Calculated properties

DFT-HSE06 gives Sr$_{4}$In$_{2}$Ag$_{6}$Sn$_{3}$Ge$_{5}$ in Fmm2 a volume of 24 Å³/atom. DFT-r2SCAN gives YSc2GaN4 in P1 (Cm order with 46% unlike pairs) a volume of 12 Å³/atom. HISS predicts that VCu3 in P63/mmc has a volume of 13 Å³/atom. PET-MAD-S 1.6 (machine-learned potential) predicts that Sn$_{3}$S in Pmm2 has a volume of 27 Å³/atom. DFT-r2SCAN predicts that CrFeIr$_{2}$ in Pmmm (biaxial ε$_{∥}$ = +3%, (001) plane) (remark: doubtful) has a volume of 14 Å³/atom. In experiments on unstrained MgGeO3 (C2/c), the volume is 10.88 Å³/atom (293 K, diffraction). DFT-r2SCAN predicts that magnesium metagermanate in R3 (biaxial ε$_{∥}$ = -1.2%, (0001) plane) has a volume of 9 Å³/atom. DFT-r2SCAN gives Hf$_{2}$NiRh in P4/mmm a volume of 16 Å³/atom. DFT-r2SCAN gives Zr$_{3}$TiSe$_{8}$ in Immm a volume of 26 Å³/atom. DFT-PBEsol predicts that Pb5STe4 in Imm2 has a volume of 32 Å³/atom. DFT-r2SCAN gives Ba3WO6 in Fm-3m a volume of 17 Å³/atom. r2SCAN+rVV10 predicts that LaFe$_{4}$Al$_{8}$ in I4/mmm (external pressure of 5 GPa) has a volume of 14 Å³/atom. MS2 gives GeSi$_{5}$ in P2/c (biaxial ε$_{∥}$ = +1%, (001) plane) a volume of 21 Å³/atom. SCAN predicts that InGaAlSb$_{3}$ in P3m1 has a volume of 31 Å³/atom. DFT-r2SCAN predicts that TaRu$_{3}$ in Pm$\bar{3}$m has a volume of 15 Å³/atom. DFT-PBEsol gives Ba$_{3}$Pb$_{4}$ in Immm a volume of 39 Å³/atom. DFT-r2SCAN predicts that Ag$_{2}$AuCu$_{5}$ in Amm2 (external pressure of 5 GPa) has a volume of 13 Å³/atom.